Computed values

compound; symmetry; case; method; volume [Å³/atom]; experiment
In3GaP3As; Cm; -; LDA; 24.2; -
YAgO2; C2/m; -; MACE-MPA-0 (machine-learned potential); 17.2; -
La2O2Se; P-3m1; at 1 GPa; r2SCAN; 20.5; La2O2Se (P-3m1) at ambient pressure: volume 20.44 Å³/atom (diffraction)
Ti3C2Ga MAX phase; -; -; r2SCAN; 12.5; -
zinc-blende SiGe; F-43m; +1% biaxial strain in the (110) plane; r2SCAN; 21.6; -
Sr4ZnIn; P4/mmm; -; SevenNet-0 (machine-learned potential); 39.9; -
Ir5Co; P4/mmm; -; PBEsol; 13.5; -
AlB5N6; P3m1; -; TPSS; 6.7; -